Calculated properties

Crystal; Symmetry; Case; Theory; Remark; Calculated bandgap energy [eV]; measured
Fe4Co3MnB4; Amm2, orthorhombic; -; rSCAN; -; 0.00; -
Hf2N2Se; P63/mmc, hexagonal; +1.6% biaxial strain in the (0001) plane; DD-PBE0; -; 1.23; -
In2Ga3As2Sb3; R3m, rhombohedral; +1.6% biaxial strain in the (0001) plane; HSE06; -; 0.00; -
SrPb2SnTe3S; Pm, monoclinic; -; B3LYP; -; 1.55; -
InGaB2As4; Cm, monoclinic; -; PBEsol; doubtful: the gap is so narrow that the bands may be crossed or inverted; 0.11; -
MgSc2O4; Cmce, orthorhombic; -; HSEsol; -; 5.11; -
Sc2S2Se; R-3m, rhombohedral; -; LDA; -; 1.54; -
FeCo3Pt; P21/m; +0.75% biaxial strain in the (001) plane; HISS; -; 0.00; -
UCoAs2; P4/nmm; -; HSE06; -; 0.00; -
LaAlP2O6; R-3m, rhombohedral; -; GW (G0W0@HSE06); -; 5.13; -
LaAgSeSO8; P3m1, trigonal; -2.4% biaxial strain in the (0001) plane; HSEsol; -; 4.82; -
stannite Cu2CdGeSe4; I-42m; -; HSE06; -; 0.86; band gap 1.2 eV (tetragonal stannite, single crystal, 300 K, optical absorption)